Computed values

Task: estimate the LDA result for Pb (Fd-3m) (at 1.5 GPa).
Answer: V/N 37.7 A^3/atom
Experiment gives Pb (Fm-3m) at ambient pressure a volume of 30.33 Å³/atom (diffraction).

Task: estimate the MACE-MPA-0 (machine-learned potential) result for tetragonal gallium antimonide (GaSb) (No. 119) (at 1.5 GPa).
Answer: V/N 23.2 A^3/atom

Task: estimate the PET-OMat-S (machine-learned potential) result for orthorhombic Mg-Au-In compound Mg<sub>2</sub>AuIn (No. 25) (-1% biaxial strain in the (010) plane).
Answer: V/N 20.7 A^3/atom

Q: What does r2SCAN give for cubic barium titanium ruthenium oxide (Ba<sub>2</sub>TiRuO<sub>6</sub>) (No. 225)?
A: The V/N is 12.8 A^3/atom.

Task: estimate the r2SCAN result for monoclinic TiZr<sub>6</sub>GeO<sub>16</sub> (No. 5) (-3.6% biaxial strain in the (001) plane).
Answer: V/N 10.8 A^3/atom

Q: What does r2SCAN give for monoclinic Al<sub>3</sub>B<sub>5</sub>As<sub>8</sub> (No. 8) (+2% biaxial strain in the (010) plane)?
A: The V/N is 17.9 A^3/atom.

Task: estimate the PBEsol result for lonsdaleite (C) (-2% biaxial strain in the (0001) plane).
Answer: V/N 5.4 A^3/atom
Measurements on unstrained C (P63/mmc) find a volume of 5.66 Å³/atom (diffraction).

Task: estimate the PBE result for orthorhombic CuNaH<sub>2</sub>S<sub>2</sub> (No. 49) (+1% biaxial strain in the (010) plane).
Answer: V/N 17.3 A^3/atom

Task: estimate the PBE result for orthorhombic tantalum niobium phosphide (TaNb<sub>5</sub>P<sub>6</sub>) (No. 44).
Answer: V/N 16.0 A^3/atom

Task: estimate the PET-MAD-S 1.6 (machine-learned potential) result for cubic bismuth arsenide (BiAs) (No. 216).
Answer: V/N 37.0 A^3/atom

Task: estimate the revTPSS result for wurtzite AlAs.
Answer: V/N 23.0 A^3/atom
Measurements on AlAs (F-43m) find a volume of 22.67 Å³/atom (diffraction).

Q: What does GFN1-xTB (tight binding) give for monoclinic beryllium gallium oxide (BeGa<sub>2</sub>O<sub>4</sub>) (No. 11) (+3.6% biaxial strain in the (001) plane)?
A: The V/N is 12.2 A^3/atom.

Task: estimate the r2SCAN result for tetragonal In<sub>5</sub>P<sub>3</sub>Bi<sub>2</sub> (No. 119).
Answer: V/N 30.4 A^3/atom

Q: What does PBE+D2 give for hexagonal tin zinc telluride (SnZnTe<sub>2</sub>) (No. 187)?
A: The V/N is 36.1 A^3/atom.

Q: What does PET-OMAD-S (machine-learned potential) give for GeTiO4 (P-421m) (+0.8% biaxial strain in the (001) plane)?
A: The V/N is 10.0 A^3/atom.

Task: estimate the r2SCAN result for orthorhombic niobium hafnium oxide (Nb<sub>3</sub>HfO<sub>8</sub>) (No. 44).
Answer: V/N 12.0 A^3/atom

Q: What does r2SCAN give for MgZn4S5 (R3m)?
A: The V/N is 20.1 A^3/atom.

Task: estimate the PET-OMat-S (machine-learned potential) result for monoclinic ordered Sn<sub>0.2</sub>Ge<sub>0.8</sub>Te (No. 8).
Answer: V/N 29.5 A^3/atom

Q: What does PBEsol give for CoAuAg2 (Pmm2) (spins ferromagnetic)?
A: The V/N is 15.3 A^3/atom.

Task: estimate the MACE-MPA-0 (machine-learned potential) result for orthorhombic strontium aluminum hafnium oxide (SrAl<sub>2</sub>HfO<sub>6</sub>) (No. 44) (-0.8% biaxial strain in the (001) plane).
Answer: V/N 10.5 A^3/atom

Task: estimate the PBE result for monoclinic Pt-Pd compound Pt<sub>4</sub>Pd (No. 12) (+1% biaxial strain in the (001) plane).
Answer: V/N 15.7 A^3/atom

Q: What does MACE-MPA-0 (machine-learned potential) give for ZrSi3O8 (P3m1)?
A: The V/N is 20.3 A^3/atom.

Task: estimate the PBE result for trigonal MnGeN<sub>2</sub> (No. 156) (+2% biaxial strain in the (0001) plane) (remark: not the ground state).
Answer: V/N 11.7 A^3/atom

Task: estimate the PBE result for tetragonal aluminum niobium oxide (AlNbO<sub>4</sub>) (No. 115) (at 4 GPa).
Answer: V/N 9.8 A^3/atom